Simulation summary

## TiV$_4$Pt$_5$ (110) in #123, 3.8 Å thick layer
DFT (PBEsol) results
density of states within about 0.2 eV of the Fermi level: 1.348 states/eV per atom

## Ca$_2$AlF$_8$, slab cut parallel to the (100) plane, thickness ≈ 13 Å, indices referred to the ordered cell
DFT (r2SCAN) results
density of states within about 0.2 eV of the Fermi level: 0.996 states/eV per atom

## Au$_2$Ag$_3$Zn$_6$ (100) in #12, 12.5 Å thick layer
r²SCAN+SOC results
density of states within about 0.2 eV of the Fermi level: 0.277 states/eV per atom

## LaRhP (11$\bar{2}$0) in #194, 6.1 Å thick layer
MS1 results
density of states within about 0.2 eV of the Fermi level: 0.951 states/eV per atom

## AgCu$_2$ (0001) in #151, 13.0 Å thick layer
DFT (PBEsol) results
density of states within about 0.2 eV of the Fermi level: 0.327 states/eV per atom

## Ba6PN2 in C2/m
hybrid DFT (HSE06) results
density of states within about 0.2 eV of the Fermi level: 0.372 states/eV per atom

## La$_3$AgAl$_3$Ge$_2$ (10$\bar{1}$0) in #189, 18.9 Å thick layer
DFT (r2SCAN) results
density of states within about 0.2 eV of the Fermi level: 0.434 states/eV per atom

## strontium mononitride (001) in #12, 13.3 Å thick layer
hybrid DFT (HSE06) results
density of states within about 0.2 eV of the Fermi level: 0.364 states/eV per atom

## Pt$_6$Pd$_5$Ga (001) in #71, 11.7 Å thick layer
DFT (r2SCAN) results
density of states within about 0.2 eV of the Fermi level: 1.272 states/eV per atom

## LaRu (11$\bar{2}$0) in #194, 9.7 Å thick layer
DFT (r2SCAN) results
remark: doubtful
density of states within about 0.2 eV of the Fermi level: 0.614 states/eV per atom

## BaRuRhP2 in I-4m2
DFT (LDA) results
density of states within about 0.2 eV of the Fermi level: 0.400 states/eV per atom

## ordered Hf$_{0.8}$Zr$_{0.2}$Fe (101) in #123, 9.1 Å thick layer
DFT (PBEsol) results
density of states within about 0.2 eV of the Fermi level: 0.739 states/eV per atom

## Nb$_2$IrCo$_3$ (10$\bar{1}$0) in #194, 8.2 Å thick layer
DFT (PBEsol) results
density of states within about 0.2 eV of the Fermi level: 1.280 states/eV per atom

## Hf2VZn in P4/mmm, (110) surface, 16.2 Å film
DFT (r2SCAN) results
density of states within about 0.2 eV of the Fermi level: 0.690 states/eV per atom
spin polarisation near the Fermi level: -23.41 %
largest spin moment on one atom: 2.496 μB

## BaNd$_2$CoO$_5$ in #71
PBEsol+SOC results
density of states within about 0.2 eV of the Fermi level: 1.115 states/eV per atom
largest spin moment on one atom: 2.753 μB
largest orbital moment on one atom, in size: 1.848 μB
expt.: ordered moment 3.08 μB (for Co, 1.5 K, neutron powder diffraction)

## LaPtAuAl2 in P4/nmm, (100) surface, 6.6 Å film
r²SCAN+SOC results
density of states within about 0.2 eV of the Fermi level: 0.658 states/eV per atom

## HfMoSn$_3$Se$_{10}$ in #8, two-dimensional (2D) nanosheet, 2L
TM results
density of states within about 0.2 eV of the Fermi level: 0.292 states/eV per atom

## Ca$_6$Pt$_5$Ag, slab cut parallel to the (010) plane, ≈7-Å-thick layer, film plane {110} in the underlying cubic frame, outermost Ca exchanged for Sr
DFT (r2SCAN) results
remark: doubtful
density of states within about 0.2 eV of the Fermi level: 0.204 states/eV per atom

## Ni$_8$N (111) in #225, 12.3 Å thick layer
hybrid DFT (HSE06) results
remark: doubtful: the cells may be in different spin or electronic states, so their differences needn't come from the stated change
density of states within about 0.2 eV of the Fermi level: 0.151 states/eV per atom
spin polarisation near the Fermi level: -18.16 %

## ZrCo$_4$P$_2$ (001) in #136, 5.2 Å thick layer
DFT (PBEsol) results
density of states within about 0.2 eV of the Fermi level: 1.260 states/eV per atom
spin polarisation near the Fermi level: -29.17 %
largest spin moment on one atom: 0.576 μB

## Mn5FeCo6 in Cmmm, (010) surface, 17.9 Å film
hybrid DFT (HSE06) results
density of states within about 0.2 eV of the Fermi level: 0.443 states/eV per atom
spin polarisation near the Fermi level: -53.54 %
largest spin moment on one atom: 3.873 μB

## VCr (010) in #65, 6.2 Å thick layer
DFT (PBEsol) results
density of states within about 0.2 eV of the Fermi level: 1.230 states/eV per atom

## RhCoCuAl$_3$ (010) in #38, 6.2 Å thick layer
DFT (LDA) results
density of states within about 0.2 eV of the Fermi level: 0.425 states/eV per atom

## Ca$_2$In (010) in #62, 10.6 Å thick layer
DFT (r2SCAN) results
density of states within about 0.2 eV of the Fermi level: 0.821 states/eV per atom